Q: What does LDA give for ordered In0.75Ga0.25Se (space group P-1, #2)?
A: The computed highest occupied to lowest unoccupied eigenvalue gap is 0.000 eV.

Q: What does HSE06 give for a (001)-oriented Ta5WMo6 surface (space group Immm, #71) (6.8 Å thin film)?
A: The density of electronic states g(E) within roughly 0.2 eV on either side of the Fermi level is 0.892 states/eV per atom.

Q: What does r²SCAN give for the (11-20) surface of Mg5Zn (space group P-6m2) (4.7 Å film)?
A: The γ_surf is 0.84 J/m^2.

Task: estimate the AM05 result for KRuO3 (space group R-3m, #166) (remark: doubtful: it includes the strain energy of another functional's geometry).
Answer: heat of formation -1.31 eV/atom

Q: What does SOGGA give for a neutral vacancy on the Mg sublattice in Mg2CuAs2O8 (space group P-1, #2) (cell size N_atoms = 26)?
A: The total spin moment per cell is 0.000 μ_B and the maximum site-projected spin moment is 0.000 μ_B.

Q: What does r²SCAN+D3(BJ) give for a sheet of Sn4SSe7 (space group Cm) (1 layer) (remark: doubtful)?
A: The electron band mass is 0.33 m0.

Q: What does HISS+SOC give for a (110)-oriented NaBaHgBi surface (space group F-43m, #216) (8.5 Å thin film)?
A: The computed band gap is 0.28 eV.

Task: estimate the r²SCAN result for a sheet of TiMn2S6.
Answer: EA 5.57 eV

Q: What does r²SCAN give for ordered Sn0.5Ge3.5C (space group I-4m2, #119)?
A: The average volume per atom is 19.1 A^3/atom.

Task: estimate the GGA-PBEsol result for Ge replacing Bi (site 1 of 2) in Ni2InBi (space group P-6m2, #187) (on 1 of 9 sublattice sites).
Answer: substitution energy E_sub -0.50 eV

Q: What does MS1 give for Si replacing S in InS (space group Pnnm, #58) (on 1 of 16 sublattice sites)?
A: The computed widest DOS gap near the Fermi level EF is 1.630 eV and the computed highest occupied to lowest unoccupied eigenvalue gap is 1.630 eV.
Experiment gives undoped InS (orthorhombic, Pnnm) a band gap of 1.9 eV.

Task: estimate the HSE06 result for a (101)-oriented MgLa2Cu2 surface (space group P4/mbm, #127) (7.0 Å thin film).
Answer: computed band gap 0.00 eV

Q: What does r²SCAN give for a (010)-oriented Ta2Se3 surface (space group P2_1/m, #11) (10.1 Å thin film)?
A: The computed minimum direct band gap is 0.190 eV.

Task: estimate the PET-OMat-S (machine-learned potential) result for CsH2I (space group Pmmn, #59) (remark: without LO-TO splitting).
Answer: highest-frequency Γ mode without LO–TO splitting 4219 cm^-1

Q: What does rVV10 give for I substituting for Se (site 1 of 8) in Ta2WMoSe8 (space group P3m1) (1 in 24)?
A: The density of electronic states g(E) within roughly 0.4 eV on either side of the Fermi level is 0.361 states/eV per atom.

Task: estimate the r²SCAN result for a (100)-oriented SrIrNiSb2 surface (space group P4/nmm, #129) (11.4 Å thin film).
Answer: density of electronic states g(E) within roughly 0.2 eV on either side of the Fermi level 0.630 states/eV per atom

Q: What does AM05 give for Mn6Co6WGe5 (space group P-62m) (middle pair) (remark: doubtful: the cell, or its vacuum, may be too small for this result)?
A: The total spin moment per cell is 25.61 μ_B.

Task: estimate the BEEF-vdW result for a (010)-oriented Cu2CdGeSSe3 surface (space group Cm, #8) (8.0 Å thin film).
Answer: EA 4.63 eV

Task: estimate the HSE06 result for Ir3Rh3Ti2 (space group Pmmm, #47).
Answer: average volume per atom 13.9 A^3/atom

Task: estimate the r²SCAN result for Rh2O3 (space group Pbcn, #60).
Answer: a 7.266 Å, lattice parameter b 5.183 Å and unit-cell edge length c 5.389 Å
Measurements on it find a = 7.243, b = 5.169, c = 5.381 Å (diffraction, on the paper's own axes).

Q: What does MACE-MPA-0 (machine-learned potential) give for a neutral vacancy on the Al sublattice in Ti2CuAl3 (space group P6_3/mmc, #194) (36 atoms per supercell, pure elements as reference)?
A: The formation energy is 1.92 eV.

Task: estimate the optB86b-vdW+U+SOC result for CaCu3Si2Ge2O12 (space group C2/m, #12) (remark: doubtful).
Answer: electron band mass 5.59 m0

Task: estimate the SevenNet-l3i5 (machine-learned potential) result for a neutral Mg vacancy in MgMoFe4 (space group F-43m) (24-atom cell, from the pure elements).
Answer: formation energy 1.85 eV

Task: estimate the optB88-vdW result for a neutral vacancy on the Se sublattice (site 1 of 2) in Pd3Se4 (space group R-3m, #166) (cell size N_atoms = 28).
Answer: density of electronic states g(E) within roughly 0.4 eV on either side of the Fermi level 0.494 states/eV per atom